Calculated properties

1. orthorhombic Pt3TcO6 in No. 65, -3% biaxial strain in the (010) plane: DFT (PBEsol) density of states within about 0.2 eV of the Fermi level 0.496 states/eV per atom, energy relative to the unstrained cell 19.97 meV/atom, mean in-plane stress, positive in tension -8.945 GPa
2. orthorhombic ZnCoSc in No. 74, +2% biaxial strain in the (100) plane: DFT (PBEsol) volume 15 Å³ per atom
3. CO2 in P42/mnm, at 4 GPa: rVV10 volume 11 Å³ per atom [lab value: CO2 (Pa-3) at ambient pressure: volume 14.82 Å³/atom (150 K, diffraction)]
4. Zr3NiO in Cmcm, +2.25% biaxial strain in the (010) plane: DFT (r2SCAN) volume 16 Å³ per atom
5. triclinic C2H7N3O2 in No. 2: DD-r2SCANH calculated band gap 7.1 eV
6. trigonal TaYN2 in No. 156, P3m1 order with 25% unlike pairs: DFT (PBEsol) volume 12 Å³ per atom
7. trigonal ordered Zn0.5Hg0.5S0.25Te0.75 in No. 156: TM volume 29 Å³ per atom
8. tetragonal MnLi2Cl4 in No. 82: DFT (PBEsol) volume 23 Å³ per atom